Simulation summary

With r2SCAN+D3(BJ), we obtain for HfSnSe4 (space group P-3m1) a cell parameter a of 3.785 Å and a c of 24.89 Å. With PBE, we obtain for phosphorus incorporated on the oxygen sublattice (next to 1 Mg and 3 Zn) in ordered Mg$_{0.25}$Zn$_{0.75}$O (space group #25) (1 in every 16 substituted) a total spin moment m$_s$ of the cell of 0.998 Bohr magnetons and a maximum local spin moment of 0.285 Bohr magnetons. Calculations on the neutral oxygen interstitial in LuYCl$_6$ (space group #174) (supercell size: 24 atoms, reference: pure elements) with PBE (remark: doubtful: it includes the strain energy of another functional's geometry) yield a formation energy of 0.43 eV. With PBEsol, we obtain for InZn$_2$CuSe$_4$ (space group #42) a calculated electronic band gap of 0.27 eV. With PBE+D3, we obtain for the (10$\bar{1}$0) surface of magnesium telluride (MgTe) (space group #186) (11.8 Å thick) an ionisation energy of 5.75 eV. Calculations on a neutral nitrogen vacancy defect (site 1 of 4) in GeSi$_2$N$_4$ (space group #9) (supercell size: 28 atoms, reference: pure elements) with MACE-MPA-0 (machine-learned potential) yield a formation energy of 3.28 eV. Calculations on AuCl (space group I41/amd) with r2SCAN yield a mean atomic volume of 25.9 Å³/atom. With GFN1-xTB (tight binding), we obtain for MoSi$_7$C$_8$ (space group #160) a N(E) within ~0.4 eV of E$_F$ of 0.124 states/eV per atom. With optB88-vdW, we obtain for the (110) surface of Heusler TiRu2Al (space group Fm-3m) (8.5 Å film) an electron work function of 4.53 eV. With MACE-MPA-0 (machine-learned potential), we obtain for PdAg$_3$ (space group #221) a formation energy from the elements of -0.06 eV per atom. Calculations on Ni$_8$Hf$_2$AsP$_3$ (space group #38) with PBEsol yield a mean atomic volume of 12.1 Å³/atom. With PBE+D3(BJ), we obtain for a neutral vanadium vacancy defect in VMoS$_4$ (space group #187) (periodic cell with 24 atoms) a mean radial displacement of the defect's first coordination shell (positive outward) of 0.074 Å and a largest displacement magnitude among host-lattice atoms of 0.089 Å. With rev-vdW-DF2, we obtain for a neutral Se vacancy (site 1 of 2) in W2SeTe3 (space group Pm) (24-atom cell) a N(E) within ~0.4 eV of E$_F$ of 0.344 states/eV per atom. Calculations on the (11-20) surface of MgZnO2 (space group P3m1) (8.2 Å film) with rigid-ion Morse (force field) yield a surface formation energy of 1.27 J/m2. Calculations on InScO$_3$ (space group #161) with PBEsol yield a polycrystalline shear modulus in the Voigt-Reuss-Hill approximation of 70.87 GPa, an isotropic Young's modulus in the Voigt–Reuss–Hill (VRH) scheme of 187.4 GPa, a C11 of 295.7 GPa, a C12 of 154.6 GPa and a C13 of 118.9 GPa. With PBE, we obtain for In$_2$CS(11$\bar{2}$0) (space group #160) (5.8 Å thick) an ionisation energy of 4.76 eV. Calculations on a neutral bismuth-on-antimony antisite defect in a sheet of BiSnSbS$_4$ (supercell size: 28 atoms, reference: pure elements) with MACE-MPA-0 (machine-learned potential) yield a formation energy of -0.45 eV. Calculations on RbO(100) (space group #71) (10.4 Å thick) with HSE06@PBE yield a CBM depth below vacuum of 0.93 eV. With r2SCAN, we obtain for cadmium incorporated on the mercury sublattice (next to 4 Te) in Hg$_3$STe$_2$ (space group #156) (1 in every 12 substituted) a cell parameter a of 4.505 Å, a c of 11.04 Å, an average distance from the dopant site to its 4 nearest neighbors of 2.808 Å and a ΔV$_{atom}$/V$_{atom}$ of -0.058 %. With r2SCAN, we obtain for magnesium incorporated on the indium sublattice (site 1 of 2) in AlGaInSb$_3$ (space group #1) (1 in every 4 substituted) a cell parameter a of 4.348 Å, a cell parameter along the b axis of 7.316 Å, a c of 11.84 Å, an average distance from the dopant site to its 4 nearest neighbors of 2.777 Å and a ΔV$_{atom}$/V$_{atom}$ of -0.788 %. With PBEsol, we obtain for CsCl-type AlSc(110) (11.8 Å thick) a surface formation energy of 1.47 J/m2. Calculations on a sheet of NbWMoS6 (space group Cm) (2 layers) with rev-vdW-DF2 yield an electron work function of 5.95 eV. Calculations on nitrogen incorporated on the sulfur sublattice (site 4 of 4) in ReMoS$_2$Se$_2$ (space group #1) (1 in every 8 substituted) with r2SCAN+rVV10 yield a N(E) within ~0.4 eV of E$_F$ of 0.333 states/eV per atom. With PW91, we obtain for α-NaFeO2-type HfSrN$_2$ (remark: doubtful: it includes the strain energy of another functional's geometry) a formation energy from the elements of -1.65 eV per atom. Calculations on the (11-20) surface of MgZnNF (space group P-6m2) (5.3 Å film) with HSEsol yield a CBM depth below vacuum of 2.89 eV. With SevenNet-0 (machine-learned potential), we obtain for HfNb$_2$O$_6$(001) (space group #136) (13.4 Å thick) a surface formation energy of 1.03 J/m2. In the lab, ZrO2 (P21/c) shows a volume of 11.72 Å³/atom (diffraction). With PBE, we obtain for baddeleyite (zirconia) a mean atomic volume of 12.0 Å³/atom. Calculations on the (100) surface of NbWSi4 (space group C2/m) (16.0 Å film) with r2SCAN yield a calculated electronic band gap of 0.00 eV. Calculations on a neutral Be interstitial in Cd3BeS2Se2 (space group Cmm2) (32-atom cell, from the pure elements) with r2SCAN yield a formation energy of 2.06 eV. With PET-MAD-S 1.6 (machine-learned potential), we obtain for ZnCuAgPt (space group #25) a lowest Γ-point phonon frequency excluding acoustic modes (imaginary reported as negative) of 66.30 cm-1. With HSE06, we obtain for TiHfPb$_2$O$_6$ (space group #107) a calculated largest gap near E$_F$ of 3.428 eV and a calculated E$_{gap}$ (HOMO-LUMO) of 3.428 eV. With r2SCAN, we obtain for wurtzite SiGe (space group P63mc) a mixing enthalpy (reference states: Si and Ge, both in space group P63/mmc) of 12.56 meV/atom.